Computed values

Cd on the Mg site (CdMg) (14-fold site) in Mg4Rh2AuCu [No. 166] (1 in 16) was studied in DFT-r2SCAN, where its energy of substitution equals 0.56 eV.

ilmenite CdTiO3 [No. 148] was studied in DFT-r2SCAN (remark: doubtful: two programs disagree under PBEsol), where its formation energy equals -2.57 eV per atom. When it is measured, the formation enthalpy is -1231 kJ/mol (298 K, Barin's thermochemical tables).

Within TASK, NbMnFeAl(110) [No. 216] (8.3 Å film) is found to have a near-Fermi-level density of states (DOS, window half-width ≈ 0.2 eV) of 0.572 states/eV per atom, a spin polarisation of the electronic states near the Fermi level of -10.41 % and a maximum atom-resolved spin moment of 3.682 Bohr magnetons.

Within PET-OMat-S (machine-learned potential), HfPd5Cu2(100) [No. 139] (4.0 Å film) is found to have a surface energy σ of 1.61 J/m².

Within PBEsol+SOC, a neutral Zn vacancy in MgZnO2 [P63mc] (32-atom cell) is found to have a cell spin magnetic moment of 1.988 Bohr magnetons, a maximum atom-resolved spin moment of 0.389 Bohr magnetons and a maximum magnitude of the site-projected orbital moment of 0.007 Bohr magnetons.

Ni on the Ge site (NiGe) (site 1 of 2) in Pd2Ge [No. 157] (1 in 9) was studied in DFT-HSE06, where its energy of substitution equals 2.04 eV.

Within SG4, Ba2PtPd(010) [No. 11] (4.6 Å film) is found to have a surface energy σ of 0.53 J/m².

A neutral O monovacancy (VO) (next to 4 In) in ordered In1.5Al0.5O3 [No. 187] (30-atom cell) was studied in DFT-r2SCAN, where its average outward movement of the atoms coordinating the defect site equals -0.161 angstrom and its largest displacement magnitude among host-lattice atoms equals 0.941 angstrom.

Within r²SCAN+rVV10, Ca2SnO4(100) [No. 55] (8.6 Å film) is found to have an EA of 3.81 eV.

LiTlHgTe2(110) [No. 12] (8.6 Å film) was studied in r²SCAN+SOC, where its EA equals 3.64 eV.

Within vdW-DF2, a nanosheet of LiSnBr3 [No. 36] (1 layer) is found to have a valence band maximum below the vacuum level of 7.10 eV.

Within DFT-HSE06, Bi on the Sb site (BiSb) (10-fold site) in Ni5Sb2 [No. 2] (1 in 8) is found to have an energy of substitution of 1.10 eV.

Fr3Cu3Sb2 [No. 166] was studied in DFT-PBEsol, where its formation energy equals -0.11 eV per atom.

Within DFT-HSE06, Si on the C site (SiC) (site 1 of 2) in TaNb2C3 [No. 12] (1 in 18) is found to have a near-Fermi-level density of states (DOS, window half-width ≈ 0.4 eV) of 0.273 states/eV per atom.

Within DFT-r2SCAN, the (001) surface of ScWN3 [P21/m] (15.0 Å film) is found to have an EA of 3.66 eV.

Within DFT-r2SCAN, C on the N site (CN) in antiperovskite La3InN (25% C) is found to have a near-Fermi-level density of states (DOS, window half-width ≈ 0.4 eV) of 0.472 states/eV per atom.